How well do first-principles methods describe cubic double perovskite Ba2YBiO6?

Volume. Calculations give 16.33 Å³/atom with GGA-PBE, 15.92 Å³/atom with r²SCAN, 16.6 Å³/atom with SevenNet-0 (machine-learned potential), 15.74 Å³/atom with AFQMC on the volume (with the RPA's size correction), 15.78 Å³/atom with r2SCANh, 15.71 Å³/atom with GGA-PBEsol, 15.76 Å³/atom with HSE, 15.38 Å³/atom with DFT-LDA, 15.76 Å³/atom with r2SCAN+rVV10, 16.6 Å³/atom with CHGNet 0.3.0 (machine-learned potential) and 15.73 Å³/atom with PET-OMAD-S (machine-learned potential). Measurements give 15.73 Å³/atom (diffraction).

Lattice constant a. Calculations give 8.566 Å with GGA-PBEsol and 8.678 Å with GGA-PBE. Measurements give 8.568 Å (ordered perovskite) and 8.568 Å (cubic ordered perovskite).